Crystal, Symmetry, Case, Functional, Remark, Result, lab value
Y2Co4Si3P, P4mm, ferromagnetically ordered, HSE06, -, mean density of states in a window of roughly ±0.2 eV centred on E_F 0.239 states/eV per atom; spin polarisation near the Fermi level 21.46 %; largest single-site spin moment (m_max) 0.865 μ_B, -
In2Ga2GeO8, C2/m, -, PBEsol+D3, doubtful: it includes the strain energy of another functional's geometry, ΔH_f -1.85 eV atom⁻¹, -
Zr2V2CN3, Cmmm, lattice parameters set to Ti2V2CN3 values, PBEsol, -, calculated band gap 0.00 eV, -
Mn4GaC2As, P-6m2, -, SCAN, -, calculated band gap 0.00 eV, -
Sr2MgAg4Ga3, P-4m2, -, r2SCAN, -, ΔH_f -0.31 eV atom⁻¹, -
hR24-WB3, R-3m, -, r2SCAN, -, ΔH_f -0.30 eV atom⁻¹, -
ordered Mg0.25Cd0.75S, P21/m, -, HSE06, -, calculated min. direct gap 1.766 eV, -
Ge3AsO4F3, R3, -, GLLB-SC, -, calculated band gap 6.18 eV, -
Rb4In4As3P, P1, -, r2SCAN, -, orientationally averaged effective hole mass (harmonic average) 0.870 m_e, -
Ba4Si2N4Br2ICl, P1, -, MACE-MPA-0 (machine-learned potential), -, ΔH_f -1.32 eV atom⁻¹, -
CoAlGe, Pnma, -, r2SCAN, -, cell volume per atom 14.2 Å³/atom, -
lead metastannate, C2/m, +0.75% equibiaxial strain in (001), revPBE0, "doubtful: the k-points may have missed a band edge, or a crossing of bands", calculated band gap 3.79 eV, "unstrained PbSnO3 (Fd-3m): band gap 2.8 eV (powder, UV-vis diffuse reflectance)"
GaB3N3P, Amm2, -, r2SCAN, -, ΔH_f -0.46 eV atom⁻¹, -
ScKSnS4, Imma, -, HISS, doubtful, orientationally averaged effective hole mass (harmonic average) 1.476 m_e, -
Zr3InN2, P63/mmc, -, PET-OMAD-S (machine-learned potential), -, Hill shear modulus 89.73 GPa; isotropic Young's modulus in the Voigt–Reuss–Hill (VRH) scheme 225.0 GPa; elastic tensor component C11 273.1 GPa; elastic tensor component C12 85.03 GPa; elastic tensor component C13 100.6 GPa; elastic tensor component C33 250.8 GPa, -
Ti4MoCu3, P4/mmm, -, r2SCAN, -, unit-cell parameter a 3.134 Å; lattice constant c 12.07 Å; density ρ 6.698 g/cm³; avg. NN distance r_NN 2.674 Å, -
Zr3O, P-31c, lattice parameters set to Ti3O values, HSE06, -, calculated band gap 0.00 eV, -
MoRu, Pm-3m, -, LDA, -, mean density of states in a window of roughly ±0.2 eV centred on E_F 2.111 states/eV per atom; Fermi-surface average of v_F 3.343 10⁵ m/s; largest single-site spin moment (m_max) 0.000 μ_B, -
Zr4MoN4, I4/m, -, PET-OMAD-S (machine-learned potential), -, ΔH_f -1.63 eV atom⁻¹, -
La2Rh3Al, R-3m, -, HSE06, -, mean density of states in a window of roughly ±0.2 eV centred on E_F 0.271 states/eV per atom; Hill shear modulus 43.79 GPa; isotropic Young's modulus in the Voigt–Reuss–Hill (VRH) scheme 116.6 GPa; elastic tensor component C11 187.9 GPa; elastic tensor component C12 48.73 GPa; elastic tensor component C13 85.76 GPa, -
NbNi2Fe, P4/mmm, -, WC, -, magnetization M 0.51 Bohr magnetons per atom, -
Ba2TlSbO6, Fm-3m, -, HSE06, -, cell volume per atom 14.8 Å³/atom, -
ordered HgSe0.5Te0.5, P-4m2, -, Stillinger-Weber (force field), -, relative energy vs. I-42m ordering 0.524 meV atom⁻¹, -
Mo2Ru3, P3m1, under an applied pressure of 12 GPa, LDA (VWN), -, mean density of states in a window of roughly ±0.2 eV centred on E_F 0.864 states/eV per atom, -
Ta2Al3Ti2, R-3m, -, r2SCAN+SOC, -, ΔH_f -0.11 eV atom⁻¹, -
Li2ZnSiS2Te2, C2, -, WC, -, ΔH_f -0.72 eV atom⁻¹, -
C4H4O2, P-1, -, HSE06+D3, -, calculated band gap 5.27 eV, -
PbZn4S3Se2, Imm2, -, PET-MAD-S 1.6 (machine-learned potential), -, cell volume per atom 23.4 Å³/atom, -
HfZr2PdNi3Sb4, Pm, -, PBEsol, -, mean density of states in a window of roughly ±0.4 eV centred on E_F 0.494 states/eV per atom, -
Sr4Ca2SnGeSe8, C2/m, -, r2SCAN, -, electron effective mass m* 0.32 m_e, -
Mn3CoFe6Ni6, I4mm, +3% uniaxial strain along [001], PBEsol, -, unit-cell parameter a 4.834 Å; lattice constant c 15.18 Å; density ρ 8.527 g/cm³; avg. NN distance r_NN 2.415 Å; shortest Mn–neighbor distance in the first coordination shell 2.417 Å; largest Mn–ligand distance in the first coordination shell 2.646 Å, -
ordered Si0.5Sn0.5, P63mc, -, GFN1-xTB (tight binding), -, Hill shear modulus 22.92 GPa; isotropic Young's modulus in the Voigt–Reuss–Hill (VRH) scheme 61.41 GPa; elastic tensor component C11 95.63 GPa; elastic tensor component C12 50.91 GPa; elastic tensor component C13 42.99 GPa; elastic tensor component C33 109.9 GPa, -